Compound  Space group  System  Functional  Remark  Result  measured
Ge3Si3N8  Pm  neutral Ge vacancy (site 1 of 3), 28-atom cell, from the pure elements  PBE  doubtful: it includes the strain energy of another functional's geometry  formation enthalpy 7.91 eV  -
Pt3S2Se4  Cm  (010) surface, 3.7 Å film  PBE  -  E_vac − E_CBM 4.41 eV  -
rhombohedral Zn3HgCdS5(11-20) surface  R3m, rhombohedral  slab thickness = 5.9 Å  PBEsol  -  E_vac − E_CBM 4.07 eV  -
orthorhombic MoWGe2Si2  Amm2, orthorhombic  hafnium-on-tungsten substitution, Hf doping level: 16.7%  AM05  -  density of states within about 0.4 eV of the Fermi energy 0.258 states/eV per atom  -
CsKBr2  -  (11-20) film, about 7 Å thick  PBE0@PBE  -  theoretical minimum direct band gap 5.719 eV  -
monoclinic ordered W0.5Mo0.5O3  Pm, monoclinic  two-dimensional structure, N = 2 layers  rev-vdW-DF2  doubtful  ionization potential (IP) 9.02 eV  -
hexagonal MoC(10-10) surface  P63/mmc, hexagonal  slab thickness = 10.0 Å  PBEsol  -  average nearest-neighbor distance ⟨dNN⟩ 2.133 Å; slab thickness between the outermost nuclei 8.617 Å; shortest interatomic contact 2.074 Å  -
orthorhombic Na2SO4  Cmcm, orthorhombic  -  LDA+U  -  average volume per atom 11.7 A^3/atom  volume = 12.57 Å³/atom (diffraction)
rhombohedral RuBiO3  R3c, rhombohedral  palladium-on-ruthenium substitution, Pd doping level: 25%  PBEsol  -  lattice parameter along the a axis 5.741 Å; c-axis lattice parameter 12.72 Å; average distance from the dopant site to its 6 nearest neighbors 2.150 Å  -
rhombohedral GaInO3  R3c, rhombohedral  neutral hydrogen in an interstitial position, 40-atom supercell  LAK  -  theoretical width of the largest electronic gap close to EF 2.623 eV; theoretical gap between the highest occupied and lowest unoccupied levels 0.000 eV  undoped GaInO3 (β-Ga2O3 type, C2/m): band gap = 3.3 eV (approximate)
In6Te5S  -  two-dimensional structure  PBE  -  average nearest-neighbor distance ⟨dNN⟩ 2.760 Å; thickness excluding van der Waals radii 5.686 Å; lattice parameter along the a axis 7.419 Å; mean interatomic distance between tellurium and its 3 nearest neighbouring atoms 2.869 Å; mean interatomic distance between sulfur and its 3 nearest neighbouring atoms 2.582 Å  -
monoclinic Al5Cu3Rh2(010) surface  Cm, monoclinic  slab thickness = 8.2 Å  MACE-MPA-0 (machine-learned potential)  -  specific surface energy 1.43 J m-2  -
LiF(110) surface  -  slab thickness = 7.2 Å  PBE  -  E_vac − E_CBM 1.11 eV  LiF (Fm-3m): electron affinity = 1 eV (nanostructure, 15 nm nanocrystalline film on Si(001), not epitaxial, (e)
monoclinic Zr3Si3N8  Pm, monoclinic  -  PBE  -  enthalpy of formation -1.10 eV/atom  -
SbVSe4  P-6m2  Mo substituting for V, 1 in 4  PBE+D3(BJ)  -  density of states within about 0.4 eV of the Fermi energy 0.539 states/eV per atom; spin polarization around the Fermi energy -11.61 %; net spin magnetic moment per cell 2.068 Bohr magnetons; maximum site-projected spin moment 0.682 Bohr magnetons  -
monoclinic CuNaO2  C2/m, monoclinic  fluorine-on-oxygen substitution, F doping level: 16.7%  PBE  doubtful: the moment doesn't fit the electron count, so bands are partly filled on this k-mesh  net spin magnetic moment per cell 0.695 Bohr magnetons; maximum site-projected spin moment 0.191 Bohr magnetons  -
orthorhombic W2MoO9  Cmmm, orthorhombic  -  r2SCAN  -  average volume per atom 14.9 A^3/atom  -
trigonal ZrHfS2Se2  P-3m1, trigonal  tellurium-on-sulfur substitution, on 1 of 8 sublattice sites  HSE06  -  theoretical width of the largest electronic gap close to EF 0.760 eV; theoretical gap between the highest occupied and lowest unoccupied levels 0.760 eV  -
fluorite-type NiSi2(111) surface  -  slab thickness = 6.3 Å  LDA  -  density of states within about 0.2 eV of the Fermi energy 0.453 states/eV per atom  -
GeBi2Se2Te2  -  sheet  PBE  -  ionization potential (IP) 5.07 eV  -
rhombohedral CsGeBr3  R3m, rhombohedral  bismuth-on-germanium substitution, on 1 of 7 sublattice sites  PBE  -  energy of substitution 1.06 eV  -
trigonal BiSbTe  P3m1, trigonal  -  PBEsol  without LO-TO splitting  highest-frequency Γ mode without LO–TO splitting 152 1/cm  -
SrGeTeS6  P312  (11-20) surface, 9.5 Å film  HSEsol  doubtful: the cells may differ in a second way, such as a distortion that only some of them made, so their differences needn't come from the stated change  E_vac − EF 5.86 eV  -
monoclinic ordered In0.2Ga0.8Sb  Cm, monoclinic  neutral gallium antisite on the antimony site (site 5 of 5), 30-atom supercell  PBE+D3(BJ)  doubtful  net spin magnetic moment per cell 0.398 Bohr magnetons; maximum site-projected spin moment 0.064 Bohr magnetons  -
monoclinic Al4N3F3  C2, monoclinic  -  PBEsol  -  lattice parameter along the a axis 9.390 Å; b-axis lattice constant 4.603 Å; c-axis lattice parameter 5.215 Å; density 3.528 g/cm³; average nearest-neighbor distance ⟨dNN⟩ 1.875 Å; lattice angle β of the conventional cell 120.2 degrees  -
rhombohedral GeBiSbTe4  R3m, rhombohedral  two-dimensional structure, 1 layer thick  r2SCAN  -  theoretical bandgap 0.64 eV  bulk GeBiSbTe4 (trigonal, R-3m): band gap = 0.2 eV
tetragonal Ni2CaP2(100) surface  I4/mmm, tetragonal  slab thickness = 5.8 Å  r2SCAN  -  theoretical bandgap 0.00 eV  -
Zr4Se4Te3S  -  sheet  r2SCAN  doubtful: it includes the strain energy of another functional's geometry  E_mix (reference: ZrSeTe and ZrSeS sheets of the same type) 3.998 meV per atom  -
rhombohedral Bi3Pt4Sb5  R3, rhombohedral  -  PET-OMat-S (machine-learned potential)  -  shear sound speed (polycrystalline) 1.842 km s⁻¹; elastic Debye temperature θD 211.1 K  -
Al2AsP  P-4m2  -  PBEsol  -  lattice parameter along the a axis 3.946 Å; c-axis lattice parameter 5.563 Å  -
monoclinic Al6NiRh2Ru3  C2/m, monoclinic  neutral aluminum monovacancy (next to 2 Ni, 2 Rh and 4 Ru), relative to the pure elements, supercell of 24 atoms  PET-OMAD-S (machine-learned potential)  -  formation enthalpy 3.77 eV  -
monoclinic Pd2Pt3(100) surface  C2/m, monoclinic  slab thickness = 12.0 Å  PBEsol  -  specific surface energy 1.88 J m-2  -